Calculated properties

crystal, space group, case, method, remark, result, measured
KCN5O2, Cc, -1.5% biaxial strain in the (001) plane, r2SCAN, doubtful, CBM effective mass 5.26 m₀, -
Hf2OsAl3, P6_3/mmc, -, PBEsol, -, bulk elastic modulus 163 GPa, -
Nb4W2Mo3, P-3m1, -1% biaxial strain in the (0001) plane, r2SCAN, -, total energy per atom referenced to zero strain 3.440 meV atom⁻¹; average in-plane stress (tensile positive) -3.060 GPa, -
Sb8O8Te3S, P4/mmm, -, MACE-MPA-0 (machine-learned potential), -, atomic volume 18.6 Å³/atom, -
FePtCuNi2, Pm, Pm order with 47% unlike pairs, r2SCAN, -, DOS near E_F (about ±0.4 eV) 0.850 states/eV per atom; spin polarization near E_F -61.53 %; maximum spin magnetic moment on a single atom 3.010 μ_B, -
cubic triniobium tin, -, -, r2SCAN-L, -, DOS near E_F (about ±0.2 eV) 1.503 states/eV per atom, -
Ca2CPNIBr, Pm, -, r2SCAN, -, atomic volume 27.0 Å³/atom, -
MoCoPd2, P4/mmm, -, MS1, -, DOS near E_F (about ±0.2 eV) 1.144 states/eV per atom; mean Fermi velocity ⟨v_F⟩ 2.642 10⁵ m/s; spin polarization near E_F 18.29 %; maximum spin magnetic moment on a single atom 1.697 μ_B, -
Ba3FeSn2O9, P-3m1, +1.6% uniaxial strain along [11-20], PBEsol, -, atomic volume 13.5 Å³/atom, -
RhCo6Al, P-6m2, -, PET-OMat-S (machine-learned potential), -, E_form -0.08 eV/atom, -
Cd4Hg4Se7Te, Pmm2, -, Stillinger-Weber (force field), without LO-TO splitting, highest phonon wavenumber at q = 0 (without LO–TO splitting) 241 cm⁻¹, -
Y2ScZn6Al6, Fmmm, -, HSE06, -, DOS near E_F (about ±0.4 eV) 0.222 states/eV per atom, -
RbMg3CdP3, Pmm2, on the lattice of CsMg3CdP3, HSE06, -, computed smallest valence-to-conduction band gap at the same k-point 2.224 eV, -
Ca2ZnO3, P-3m1, -, RPA@r2SCAN, doubtful: it includes the strain energy of another functional's geometry, E_form -2.66 eV/atom, -
Sc4RuNi2Zn, R-3m, -, PBEsol, -, atomic volume 16.1 Å³/atom, -
Mg2Hg2Se3S, Pm, -, MVS, -, absorption edge at α = 10 μm⁻¹ 3.014 eV; R at 589 nm 19.70 %; 589 nm refractive index 2.589; imaginary refractive index (589 nm) 0.130; 193 nm refractive index 2.437; imaginary refractive index (193 nm) 1.350, -
SrCu2O2, I4_1/amd, +1.5% uniaxial strain along [110], HSE06, -, average Poisson strain -0.439 %, -
TiSn2SSe5, P3m1, -, r2SCAN+rVV10, -, E_form -0.74 eV/atom, -
MnBi2O6, P-31m, -, PBEsol+DMFT, not the ground state, maximum long-time d-shell magnetic moment in the paramagnetic phase 3.105 μ_B; largest instantaneous d-shell moment m_inst 3.331 μ_B, -
ordered Ga0.625Al0.375Bi, Amm2, on the lattice of Ga5Al3Sb8, BLYP, -, DOS near E_F (about ±0.4 eV) 0.055 states/eV per atom, -
Ti4RuAu, P4/mmm, -, PBEsol+SOC, -, computed bandgap 0.00 eV, -
Ge3SnS2Se2, Pmm2, -, MACE-MPA-0 (machine-learned potential), -, atomic volume 23.3 Å³/atom, -
TiNb2Ru4Al, R-3m, +1% biaxial strain in the (0001) plane, HSE06, -, atomic volume 14.8 Å³/atom, -
Ag2HgSiSe3Te, Cm, +0.75% biaxial strain in the (010) plane, LDA, -, DOS near E_F (about ±0.2 eV) 0.063 states/eV per atom, -
Pb4Zn4Se7Te, P3m1, -, r2SCAN, -, atomic volume 30.3 Å³/atom, -
Ag4Pt3, Imm2, -, PET-OMat-S (machine-learned potential), -, E_form 0.01 eV/atom, -
Fe2CoPd9, P4/mmm, +4.5% shear strain between [001] and [100], PBEsol, -, mean distance to the closest neighbouring atom 2.636 Å; minimum first-shell distance around Pd 2.631 Å; longest Pd–X distance (X = first-shell neighbor) 2.770 Å, -
Zr3Ti3N, P1, at 4.5 GPa, MACE-MPA-0 (machine-learned potential), -, atomic volume 17.4 Å³/atom, -
calcium thioaluminate (CaAl2S4), I422, +0.8% uniaxial strain along [100], HSEsol, -, computed smallest valence-to-conduction band gap at the same k-point 4.659 eV, "CaAl2S4 (Fddd): optical gap = 4.83 eV (at 13 K, by optical absorption, on a single crystal)"
MnRu2Ga, R-3m, -, HSE06, -, computed bandgap 0.00 eV, -
AgCuCdSiTe4, I-4, -, HSEsol, -, computed smallest valence-to-conduction band gap at the same k-point 1.067 eV, -
VCrIr6, P4/mmm, -, PBEsol+SOC, -, net magnetization 0.17 μB/atom, -